Computed values

According to vdW-DF, a neutral vanadium vacancy defect in WVS₃Se (P3m1) (24-atom cell, from the pure elements) (remark: doubtful: it includes the strain energy of another functional's geometry) has an E<sub>f</sub> of 4.9 eV.
At the SevenNet-0 (machine-learned potential) level, a neutral F interstitial in CaGa2S4 (Cccm) (28-atom cell, from the pure elements) shows an E<sub>f</sub> of -1.7 eV.
At the SevenNet-l3i5 (machine-learned potential) level, LuGe<sub>2</sub>NbO<sub>8</sub> (No. 119) shows a formation energy from the elements of -2.3 eV per atom.
At the GGA-PBEsol level, TaVRu<sub>2</sub> (No. 123) shows a formation energy from the elements of -0.3 eV per atom.
According to PBE+D3, the Al<sub>3</sub>AsSb<sub>2</sub> (0 1 0) surface (No. 44) (19.1 Å thick) has an EA of 4.2 eV.
At the GGA-PBEsol level, Cd incorporated on the In sublattice (Cd<sub>In</sub>) (site 1 of 2) in InGaP<sub>2</sub> (No. 156) (25% Cd substitution) shows an a of 7.937 Å, a lattice constant c of 6.598 Å, an average nearest-neighbor distance at the 4-coordinate dopant site of 2.503 Å and an atomic volume change ΔΩ/Ω<sub>0</sub> of -0.720 %.
According to r²SCAN, the Cu2Sb-type manganese aluminum germanide (1 0 0) surface (No. 129) (9.6 Å thick) (remark: doubtful: it includes the strain energy of another functional's geometry) has a specific surface energy of 1.3 J/m².
At the PET-OMat-S (machine-learned potential) level, the (10-11) surface of BaMg2Sb2 (P-3m1) (14.9 Å film) shows a specific surface energy of 0.6 J/m².
At the GGA-PBEsol level, Al incorporated on the Si sublattice (Al<sub>Si</sub>) (site 3 of 4) in CoNi<sub>3</sub>Si<sub>4</sub> (No. 6) (1 out of 16) shows an a of 5.222 Å, a unit cell dimension b of 3.160 Å, a lattice constant c of 5.700 Å, an average nearest-neighbor distance at the 8-coordinate dopant site of 2.457 Å and an atomic volume change ΔΩ/Ω<sub>0</sub> of 0.415 %.
According to SevenNet-0 (machine-learned potential), cotunnite-type barium iodide has a volume of 44 A^3/atom. Experiment gives it a volume of 42.18 Å³/atom (diffraction).
According to GGA-PBEsol, neutral interstitial H (H<sub>i</sub>) in LaPb<sub>3</sub> (No. 123) (+1% biaxial strain in the (001) plane, 32-atom supercell) has a maximum host-atom displacement Δr<sub>max</sub> of 0.135 Å.
At the GGA-PBEsol level, the KIn<sub>2</sub>Ga<sub>2</sub> (1 0 0) surface (No. 139) (4.6 Å thick) shows a specific surface energy of 0.5 J/m².
According to PBE+D3(BJ), a 2D sheet of Mo<sub>2</sub>S<sub>3</sub>Se (No. 6) (number of layers: 1) has an EA of 4.0 eV.
At the GGA-PBE level, As substituting for Si (next to 3 C) in CSi3 (R3m) (1 in 21) shows an a of 3.481 Å, a lattice constant c of 17.50 Å, an average nearest-neighbor distance at the 3-coordinate dopant site of 2.421 Å and an atomic volume change ΔΩ/Ω<sub>0</sub> of 3.303 %.
According to GGA-PBE, Sn incorporated on the Sb sublattice (Sn<sub>Sb</sub>) in InAlNSb (No. 160) (1 out of 7) has a density of electronic states g(E) within roughly 0.4 eV on either side of the Fermi level of 0.250 states/eV per atom.
At the PBE0@PBE level, a neutral Se vacancy (site 3 of 4) in Al2Se3 (R3) (40-atom cell) (remark: doubtful) shows a theoretical largest spacing between adjacent energy levels near the Fermi level of 2.316 eV. When undoped Al2Se3 (defect wurtzite, P63mc) is measured, the band gap is 3.1 eV (300 K).